First-principles data

r2SCAN+rVV10 gives hexagonal LaCl3 (P63/m) (remark: without LO-TO splitting) a highest zone-center phonon frequency of 258 cm-1. Experiment gives LaCl3 (P63/m) a highest zone-centre phonon of 217 cm⁻¹ (Raman scattering).
r2SCAN predicts that Sr₆ZrO₈ (strontium zirconium oxide) (Fm-3m) has a highest phonon frequency of 571 cm-1, a mean phonon frequency of 257 cm-1, a Debye temperature of the mean phonon frequency of 494 K, a widest phonon gap of 44 cm-1, a zero point energy of 47.9 meV/atom and an isochoric specific heat at 298 K of 0.434 J/(g K).